At the r2SCAN level, the (110) surface of MgCd2Te3 in Cmc21 (9.0 Å film) shows a theoretical band gap of 2.43 eV.
At the PET-OMat-S (machine-learned potential) level, trigonal KLiPdCl6 in P312 shows an elastic constant C44 of 6.30 GPa, a Poisson's ratio (Hill average) of 0.298, a longitudinal speed of sound in a polycrystal of 3.079 km/s, a transverse speed of sound in a polycrystal of 1.652 km/s and an elastic Debye temperature of 181.2 K.
At the mBEEF level, C substituting for N (site 1 of 8) in ScInAl2N4 in P3m1 (1 in 32) (remark: doubtful: it includes the strain energy of another functional's geometry) shows a substitution energy of 3.67 eV.
At the PBEsol level, tetragonal FePt4Pd4 in I4/mmm shows a transverse speed of sound in a polycrystal of 2.254 km/s and an elastic Debye temperature of 309.2 K.
At the r2SCAN+D3(BJ)-ATM level, a neutral titanium vacancy defect (site 2 of 2) in monoclinic ordered Hf0.375Zr0.375Ti0.25N in Cm (48-atom cell, from the pure elements) shows a formation energy of 2.37 eV.
According to r2SCAN+rVV10, a neutral fluorine vacancy defect (next to 1 Au) in monoclinic CuAuF5 in C2/c (28-atom cell) has a mean outward shift of the defect site's first shell of neighbours of 0.206 Å and a largest shift of a host atom of 0.608 Å.
At the HSE06 level, a (110)-oriented surface of monoclinic FeCo2 in C2/m (13.6 Å film) shows a magnetic moment of 2.32 μB per atom.
According to PBEsol, an yttrium-for-scandium substitution in orthorhombic UScS3 in Cmcm (1 in 6) has a lattice constant a of 3.637 Å, a lattice constant b of 12.10 Å, a lattice constant c of 9.170 Å, a mean distance from the doped site to its 6 nearest neighbours of 2.644 Å and a change in volume per atom of 2.629 %.
According to r2SCAN, a neutral Cl vacancy in LiAgCl2 in I-42d (32-atom cell) has a net spin moment of the cell of 1 μB and a largest spin moment on one atom of 0.134 μB.
According to revPBE0, a lead-for-zinc substitution in stannite-type CZTS (1 in 4) has a theoretical widest gap near the Fermi level of 1.514 eV and a theoretical gap between filled and empty levels of 1.514 eV.
As measured, undoped CdSiP2 (chalcopyrite, I-42d) has a band gap of 2.2 eV (0 K). At the AM05 level, a gold-for-cadmium substitution in tetragonal CdSiP2 (cadmium silicon phosphide) in I-42d (1 in 10) shows a theoretical widest gap near the Fermi level of 0.943 eV and a theoretical gap between filled and empty levels of 0.000 eV.
At the PBEsol level, an iron-for-manganese substitution in tetragonal TiMnAl2 in P4/mmm (1 in 8) shows a lattice constant a of 2.769 Å, a lattice constant c of 7.403 Å, a mean distance from the doped site to its 12 nearest neighbours of 2.630 Å and a change in volume per atom of -0.243 %.
At the HSE06 level, triclinic Mg2Cd2AsSe2I in P1 shows a mean distance from Mg to its 3 nearest neighbours of 2.572 Å.
At the PBEsol level, a (11-20)-oriented surface of trigonal ordered In0.5Ga0.5P0.5Sb0.5 in P3m1 (4.2 Å film) shows an electron affinity of 3.91 eV.
At the r2SCAN level, a (10-10)-oriented surface of hexagonal Mg6ZnIn2 in P-62m (7.0 Å film) shows a density of states within about 0.2 eV of the Fermi level of 0.412 states/eV per atom.
According to r2SCAN, the (010) surface of MoCS in Cmc21 (15.1 Å film) (remark: doubtful: it includes the strain energy of another functional's geometry) has a surface energy of 0.87 J/m².
According to sX-LDA, a (0001)-oriented film of AcAt3 (about 12 Å thick, with Br for the outermost At) has a theoretical band gap of 2.78 eV.
At the HSE06+D3(BJ) level, S substituting for I in Zr2IBr5 in Amm2 (1 in 4) shows a substitution energy of -0.23 eV.
According to HSE06, a (100)-oriented surface of tetragonal Ti4CoCu3 in I4mm (10.7 Å film) has a theoretical band gap of 0.00 eV.
At the PBEsol level, an oxygen-for-nitrogen substitution (site 1 of 2) in orthorhombic Mg3WN3 in Cmcm (16.7% O) shows a density of states within about 0.4 eV of the Fermi level of 0.311 states/eV per atom.
Experiment gives undoped SrTiO3 (cubic perovskite, Pm-3m) a band gap of 3.2 eV. At the HSE06 level, Gd substituting for Sr in cubic SrTiO3 in Pm-3m (1 in 8) (remark: doubtful: the cell's symmetry or starting geometry may have kept it from a lower structure) shows a theoretical widest gap near the Fermi level of 3.298 eV.
At the AM05 level, a two-dimensional (2D) nanosheet of CdI2 (cadmium iodide) shows a theoretical widest gap near the Fermi level of 2.591 eV and a theoretical gap between filled and empty levels of 2.591 eV.
At the r2SCAN+SOC level, a cadmium-for-gold substitution (6-fold site) in monoclinic Ca2Au9Sn in C2/m (1 in 27) (remark: doubtful: it includes the strain energy of another functional's geometry) shows a substitution energy of 0.00 eV.
According to r2SCAN-L, orthorhombic Ag2Sc2CdInAl2 in Cmmm has a density of states within about 0.4 eV of the Fermi level of 0.623 states/eV per atom.
According to r2SCAN, cubic Hf4Ir4Co4Zn3In in P-43m has a density of states within about 0.4 eV of the Fermi level of 0.423 states/eV per atom, a spin polarisation near the Fermi level of 9.39 % and a largest spin moment on one atom of 1.019 μB.
At the LDA level, the (11-20) surface of AuCrTe2 in R-3m (9.9 Å film) shows a magnetic moment of 0.76 μB per atom.
According to optB86b-vdW, TiS in P63/mmc has a density of states within about 0.2 eV of the Fermi level of 0.645 states/eV per atom and a mean Fermi velocity of 2.677 10⁵ m/s.
According to r2SCAN, trigonal Ca6Sb5P in P31m has a reflectance at 589 nm of 25.31 %, a refractive index at 589 nm of 2.799, an extinction coefficient at 589 nm of 0.748, a refractive index at 193 nm of 1.540 and an extinction coefficient at 193 nm of 1.895.
At the r2SCAN+D3(BJ) level, a neutral aluminum interstitial in monoclinic Al2Se5 in C2/m (35-atom cell) shows a largest shift of a host atom of 1.479 Å.
At the WC level, a (100)-oriented surface of tetragonal Ni2MnGa in I4/mmm (3.7 Å film) shows a magnetic moment of 1.13 μB per atom.
According to EV93, Ir7Rh3 in P-1 has a density of states within about 0.4 eV of the Fermi level of 1.098 states/eV per atom.
In experiments on SrS (Fm-3m), the volume is 27.27 Å³/atom (diffraction). At the PBEsol level, rock salt strontium sulfide in Fm-3m shows a volume of 26.6 Å³ per atom.